Calculations on LaMoSb3 (Pbcm) with r2SCAN (remark: doubtful: it includes the strain energy of another functional's geometry) yield a formation enthalpy of -0.57 eV per atom.
Calculations on InGaN₂ (P3m1) with revPBE yield a V/N of 14.2 Å³ per atom.
With PBEsol, we obtain for Na2TaNbO6 (P4/mmm) a ρ_calc of 5.653 g/cm3, a mean nearest-neighbour distance of 2.130 Å, a unit-cell parameter a of 3.938 Å, a c-axis lattice parameter of 7.877 Å and a shortest Nb–X distance (X any atom) of 1.969 Å.
Calculations on PbSiGe₂ (P4̄m2) (in the unit cell of SnSiGe₂) with r2SCAN+SOC yield an electronic density of states near the Fermi level (within about 0.2 eV) of 0.049 states/eV per atom.
Calculations on In₂GaAlN₄ (I4̄2m) with GFN1-xTB (tight binding) yield a V/N of 14.7 Å³ per atom.
Calculations on Rb₂KAlF₆ (Fm3̄m) with mBJ yield an electron band mass of 0.59 m0.
Calculations on Ag₂ZnFeF₇ (Ima2) with PBE+U yield a largest on-site spin moment of 4.410 Bohr magnetons.
With PBE+D3(BJ), we obtain for SnSeTe (P3m1) a ρ_calc of 6.580 g/cm3, a mean nearest-neighbour distance of 2.865 Å, a unit-cell parameter a of 4.058 Å, a c-axis lattice parameter of 5.756 Å and a ⟨d⟩ from the Sn site to its 6 NNs of 2.886 Å.
Calculations on Li₃Zn (Fm3̄m) with PBEsol (remark: without LO-TO splitting) yield a highest-frequency Γ mode without LO–TO splitting of 377 cm⁻¹.
With PBE, we obtain for Pt₃PdGeSi₃ (Pm) (-0.5% (100) biaxial strain) a unit-cell parameter a of 5.719 Å, a unit-cell parameter b of 3.603 Å, a c-axis lattice parameter of 6.069 Å, a ρ_calc of 11.27 g/cm3, a mean nearest-neighbour distance of 2.461 Å and a shortest Ge–neighbor distance in the first coordination shell of 2.524 Å.
Calculations on half-Heusler NbFeBi with PET-OMat-S (machine-learned potential) yield a polycrystalline longitudinal sound velocity of 4.897 km s⁻¹, a transverse elastic wave velocity in the polycrystal of 2.512 km s⁻¹ and a Debye temperature derived from elastic moduli of 314.8 K.
Calculations on InCo₃BiS₂ (R3̄m) (-1.5% (0001) biaxial strain) with PBEsol yield an electronic density of states near the Fermi level (within about 0.2 eV) of 0.502 states/eV per atom, a spin polarisation in the vicinity of the Fermi level of 25.86 %, a largest on-site spin moment of 0.276 Bohr magnetons, an elastic strain energy of 5.372 meV per atom and a mean biaxial stress (tension positive) of -3.630 GPa.
Calculations on TiSi2C3 (P3m1) with PET-OMat-S (machine-learned potential) yield a formation enthalpy of -0.13 eV per atom.
Experiment gives ZnSe (F-43m) a volume of 22.55 Å³/atom (diffraction). Calculations on 4H-ZnSe (P63mc) with PBE yield a V/N of 23.6 Å³ per atom.
With PBE, we obtain for cubic antiperovskite Na₃OI (+1.2% (001) biaxial strain) a lowest q = 0 optical phonon frequency ν_opt (minus sign if imaginary) of 91.31 cm⁻¹, a mean high-frequency relative permittivity of 3.668 and an orientationally averaged refractive index in the long-wavelength limit of 1.915.
Calculations on TaSbO₅ (Pm) with PET-OMat-S (machine-learned potential) yield a compression modulus of 176 GPa.
Calculations on PbOsAs₂ (R3m) (under 4 GPa) with BLYP yield a computed band-gap energy of 0.00 eV.
Calculations on thortveitite-type In₂Si₂O₇ (under biaxial strain of +2% in the (001) plane, other dimensions fixed) with PBEsol yield an electron band mass of 0.34 m0.
Calculations on InGa₃Sb₄ (Pmm2) with PET-OMAD-S (machine-learned potential) yield a formation enthalpy of -0.10 eV per atom.
In experiments on TaRu2Al (Fm-3m), a = 6.13 Å (powder X-ray diffraction). Calculations on Heusler TaRu₂Al with PBEsol yield a ρ_calc of 11.86 g/cm3, a mean nearest-neighbour distance of 2.652 Å, a unit-cell parameter a of 6.125 Å and a ⟨d⟩ from the Ta site to its 8 NNs of 2.652 Å.
With PBE, we obtain for BaSr₂Ti₃O₉ (P4/mmm) a computed minimum vertical band gap of 2.164 eV.
Calculations on ZnSiSe₃ (R3c) with PBE (remark: without LO-TO splitting) yield a highest-frequency Γ mode without LO–TO splitting of 330 cm⁻¹.
With optB88-vdW, we obtain for Sr₂PbSnO₆ (C2/m) (+1.5% (001) biaxial strain) a computed minimum vertical band gap of 0.782 eV.
Calculations on Ga₆AsSb₅ (Cm) with PET-OMAD-S (machine-learned potential) yield a compression modulus of 50 GPa.